First-principles data

revPBE run on B2 TmCd finished: formation energy per atom = -0.30 eV per atom
optB86b-vdW run on NaCl-type CeN finished: formation energy per atom = -1.64 eV per atom; vs lab value: formation enthalpy = -326.4 kJ/mol (298 K)
HSEsol run on Cs4Ge(P2Se6)2 in Pca21 finished: formation energy per atom = -0.66 eV per atom
r²SCAN0 run on WOCl4 in I4 finished: formation energy per atom = -1.31 eV per atom; vs lab value: formation enthalpy = -671.1 kJ/mol (tetragonal, 298 K)
LDA run on YBCO (Ba2YCu3O7) finished: formation energy per atom = -2.15 eV per atom; vs lab value: formation enthalpy = -2660 kJ/mol (solution calorimetry)
LAK run on FeB-type MnB finished: formation energy per atom = -0.29 eV per atom; vs lab value: formation enthalpy = -75.3 kJ/mol (298 K)
HSE06, corrected for spin-orbit coupling run on AsSeI in P21/c (remark: it relaxed far from the starting structure) finished: formation energy per atom = -0.18 eV per atom
HSEsol run on LiBa4Ga5Se12 in P-421c finished: formation energy per atom = -1.41 eV per atom